Computed values

| Crystal | Symmetry | Case | observed | Functional | Remark | Result |
|---|---|---|---|---|---|---|
| NiAuCu2In2 | P3m1 | - | - | WC | - | electronic density of states near the Fermi level (within about 0.2 eV) 0.299 states/eV per atom |
| TiSnSe4 | - | sheet | - | rSCAN | doubtful | electronic density of states near the Fermi level (within about 0.2 eV) 0.179 states/eV per atom |
| Sn2V3Nb3 | #155 | - | - | RPBE | - | electronic density of states near the Fermi level (within about 0.2 eV) 1.333 states/eV per atom |
| face-centered cubic copper | - | - | shear modulus 46.4 GPa (polycrystal, 293 K, annealed electrolytic copper), Young's modulus 130 GPa (soft), C11 168.4 GPa (single crystal, 300 K), C12 122.1 GPa (single crystal, 298 K) | PBEsol | - | electronic density of states near the Fermi level (within about 0.2 eV) 0.310 states/eV per atom; average electron speed at the Fermi level 10.69 10⁵ m/s; G_VRH 57.15 GPa; Hill Young's modulus EH 153.4 GPa; single-crystal elastic constant C11 201.4 GPa; single-crystal elastic constant C12 142.9 GPa |
| B3AlN2As2 | #156 | - | - | r2SCAN | - | electronic density of states near the Fermi level (within about 0.2 eV) 0.023 states/eV per atom |
| titanium(III) oxychloride | - | 2D sheet | - | r2SCAN | - | electronic density of states near the Fermi level (within about 0.2 eV) 0.484 states/eV per atom |
| AlAgMo3Nb3 | #25 | uniaxially strained by +2.4% along [010] | - | WC | - | electronic density of states near the Fermi level (within about 0.2 eV) 1.080 states/eV per atom |
| AlMg | #166 | uniaxially strained by -3% along [1-100] | - | LDA | - | electronic density of states near the Fermi level (within about 0.2 eV) 0.420 states/eV per atom; average electron speed at the Fermi level 11.46 10⁵ m/s; strain energy 4.605 meV per atom; σ (uniaxial, tension positive) -2.556 GPa |
| In2NAs | #156 | - | - | LDA | - | electronic density of states near the Fermi level (within about 0.2 eV) 0.186 states/eV per atom; average electron speed at the Fermi level 3.905 10⁵ m/s |
| SrPb3 | Pm-3m | +3% biaxial strain in the (111) plane, other dimensions held | - | PBEsol | - | electronic density of states near the Fermi level (within about 0.2 eV) 0.372 states/eV per atom; strain energy 14.59 meV per atom; average in-plane stress (tensile positive) 2.481 GPa |
| CuO | Fm-3m | - | - | LDA | - | electronic density of states near the Fermi level (within about 0.2 eV) 0.679 states/eV per atom; average electron speed at the Fermi level 4.942 10⁵ m/s |
| CuMg3Cl8 | - | 2D sheet, both in-plane lattice constants changed by -0.8% | - | PBEsol | - | electronic density of states near the Fermi level (within about 0.2 eV) 0.375 states/eV per atom; near-EF spin polarization -98.10 %; maximum local spin moment 0.496 μ_B |
| bcc iridium | - | - | - | r2SCAN | - | electronic density of states near the Fermi level (within about 0.2 eV) 1.089 states/eV per atom; average electron speed at the Fermi level 5.721 10⁵ m/s; near-EF spin polarization -25.79 %; maximum local spin moment 0.781 μ_B; ΔE vs. FCC 622.3 meV per atom |
| ordered Hf0.5Zr0.5C | #166 | biaxially strained by +2% in the (0001) plane, cell otherwise fixed | - | PBEsol | - | electronic density of states near the Fermi level (within about 0.2 eV) 0.150 states/eV per atom; average electron speed at the Fermi level 5.631 10⁵ m/s; strain energy 17.73 meV per atom; average in-plane stress (tensile positive) 10.89 GPa |
| omega-tantalum | - | - | - | PBEsol | - | electronic density of states near the Fermi level (within about 0.2 eV) 1.040 states/eV per atom; average electron speed at the Fermi level 4.587 10⁵ m/s |
| Sr2TaSnO6 | Fm-3m | - | - | LAK | - | electronic density of states near the Fermi level (within about 0.2 eV) 0.195 states/eV per atom |
| CuAgIrCo | #156 | lattice parameters set to RuIrAgCu values | - | PBE | - | electronic density of states near the Fermi level (within about 0.2 eV) 0.913 states/eV per atom; average electron speed at the Fermi level 3.438 10⁵ m/s; near-EF spin polarization -38.99 %; maximum local spin moment 1.884 μ_B; intraband plasma frequency ωp (isotropic average) 5.755 eV; in-plane Drude plasma frequency 6.299 eV |
| Al2Ca | #139 | lattice parameters set to CaCd2 values | - | MS2 | doubtful | electronic density of states near the Fermi level (within about 0.2 eV) 0.428 states/eV per atom |
| Al2RuCo | #123 | uniaxially strained by -1.5% along [001] | - | PBE | - | electronic density of states near the Fermi level (within about 0.2 eV) 0.601 states/eV per atom; average electron speed at the Fermi level 3.674 10⁵ m/s; strain energy 2.281 meV per atom; σ (uniaxial, tension positive) -3.826 GPa |
| Ru2CaSrO6 | #121 | - | - | PBEsol | - | electronic density of states near the Fermi level (within about 0.2 eV) 0.612 states/eV per atom; near-EF spin polarization -20.16 %; maximum local spin moment 0.824 μ_B |
| WHfSe5 | #107 | at p = 3 GPa | - | PBEsol | - | electronic density of states near the Fermi level (within about 0.2 eV) 0.547 states/eV per atom |
| MnNi | R-3m | - | - | WC | not the ground state; doubtful | electronic density of states near the Fermi level (within about 0.2 eV) 1.647 states/eV per atom; average electron speed at the Fermi level 2.796 10⁵ m/s |
| RhPtO4 | Cmmm | +0.75% uniaxial strain along [010] | - | LDA | doubtful: the average over energy may be far from the value at the Fermi level itself, and can even change the other way | electronic density of states near the Fermi level (within about 0.2 eV) 0.667 states/eV per atom |
| TiNbSi4 | #22 | at p = 2.5 GPa | - | RPBE | - | electronic density of states near the Fermi level (within about 0.2 eV) 0.257 states/eV per atom |